Hf2ZrTiO8 in P-42m, No. 111 | PBEsol | a 5.024 Å | c-axis length 5.037 Å | mass density 8.151 g/cm³ | mean nearest-neighbor separation 1.989 Å
copper monobromide in P6_3/mmc, No. 194 | LDA | calculated band gap Eg 0.48 eV [experiment: CuBr (cubic, F-43m): band gap 2.94 eV (293 K)]
ordered LiCl0.75Br0.25 in P4/mmm, No. 123 | PW91 | hole effective mass (harmonic mean over directions) 0.671 m_e
Mo2Pt3 in P-3m1, No. 164 | PW91 | N(E) within ~0.2 eV of EF 1.259 states/eV per atom
cubic boron nitride | r2SCAN | atomic volume 5.9 A^3/atom [experiment: volume 5.91 Å³/atom (diffraction)]
ReWS4 in P-6m2, on the lattice of TaWS4 | PBE+D3(BJ) | magnetic moment 0.08 μ_B/atom
RhCo in P3m1, No. 156 | PET-OMat-S (machine-learned potential) (remark: not the ground state) | frequency of the lowest Γ-point optical mode (negative values denote imaginary frequencies) 90.12 cm⁻¹
VNb2TaO8 in Cmmm, No. 65 | r2SCAN (remark: doubtful: it includes the strain energy of another functional's geometry) | formation enthalpy -2.91 eV/atom
Ti3Mo3Cu7 in R3m, No. 160 | PET-OMat-S (machine-learned potential) | shear modulus (VRH average) 45.73 GPa | aggregate Young's modulus Y (VRH) 125.2 GPa | second-order elastic constant C11 223.0 GPa | second-order elastic constant C12 162.8 GPa | second-order elastic constant C13 110.0 GPa | second-order elastic constant C33 229.1 GPa
Ta3SbO10 in P4mm, No. 99 | PBEsol | a 5.276 Å | c-axis length 9.420 Å | mass density 5.222 g/cm³ | mean nearest-neighbor separation 1.904 Å | shortest center-to-vertex distance in the O coordination polyhedron 1.866 Å | first-shell O bond distance (max.) 1.934 Å
Ag2CuSn in Pmn21 | LDA | N(E) within ~0.2 eV of EF 0.260 states/eV per atom
Y3Ti3Al2C2 in P4mm, No. 99, (100) plane strained biaxially by +4.5%, remaining dimensions unchanged | PBE | mean nearest-neighbor separation 2.403 Å | shortest center-to-vertex distance in the Y coordination polyhedron 2.289 Å | first-shell Y bond distance (max.) 2.376 Å
Na3CaLuSe4 in P-43m | PBEsol | electron effective mass 0.31 m_e
ferroelectric lithium metaniobate | MS2 (remark: doubtful: it includes the strain energy of another functional's geometry) | formation enthalpy -2.58 eV/atom [experiment: formation enthalpy -2.782 eV/atom (rhombohedral, powder, 298 K, oxide melt solution calorimetry with thermochemical cycle)]
VNb2GeSi5 in I4mm, No. 107, at 9 gigapascals | PBE | N(E) within ~0.2 eV of EF 0.334 states/eV per atom
ordered ZnSe0.75Te0.25 in Cm, No. 8 | HSE06@PBE | calculated band gap Eg 1.87 eV
SnSb2Te4, freestanding sheet, strained +1% along both in-plane axes | HSE06@PBE | calculated band gap Eg 0.74 eV
Co2Ag3Cu in P2/m, No. 10 | r2SCAN | magnetic moment 0.60 μ_B/atom
Ni3In2PBr in R3m, No. 160 | PBEsol | atomic volume 16.3 A^3/atom
AgCuNiSn in F-43m, No. 216 | PBE | N(E) within ~0.2 eV of EF 0.513 states/eV per atom | mean carrier speed at the Fermi energy 6.355 10⁵ m/s
WSSe in Cm, No. 8 | GFN1-xTB (tight binding) | hole effective mass (harmonic mean over directions) 0.726 m_e
ZnGeO2 in P4/nmm, No. 129 | LDA | electron effective mass 0.48 m_e
Re2MoO9 in P4/mmm, -3% uniaxial strain along [110] | PBE | average lateral strain 1.033 %
LiNbSe3 in R-3c | vdW-DF-cx | atomic volume 22.4 A^3/atom